crystal & space group & case & lab value & functional & result \\
\hline
orthorhombic NbMoRh2Pt2Zn2 & C222 & - & - & r²SCAN & lowest optical-branch frequency at the BZ center (negative for an imaginary mode) 71.02 1/cm \\
fluorite-type barium fluoride & - & started as C2/m & band gap 10.6 eV & SCAN0 & calculated bandgap 9.76 eV \\
tetragonal BaMn2Bi2 & I4/mmm & at 1.5 GPa & - & PBEsol & V/N 26.4 Å³/atom \\
rhombohedral RbBiSeTe & R3m & - & - & mBEEF & formation energy per atom -0.74 eV per atom \\
PdSb2 & Pnnm & - & PdSb2 (Pa-3): volume 22.51 Å³/atom (diffraction) & vdW-DF3-opt2 & V/N 24.1 Å³/atom \\
tetragonal MgPd2Ag & P4/mmm & on the lattice of MgPd2Zn & - & LDA & DOS near EF (about ±0.2 eV) 0.244 states/eV per atom; Fermi-surface average of vF 10.04 10⁵ m/s \\
cubic WPt3 & Pm-3m & on the lattice of WNi3 & - & r²SCAN & lowest optical-branch frequency at the BZ center (negative for an imaginary mode) 199.1 1/cm \\
orthorhombic YTeBr & Pmmn & +2% biaxial strain in the (001) plane & - & HSE06+D3 & V/N 36.4 Å³/atom \\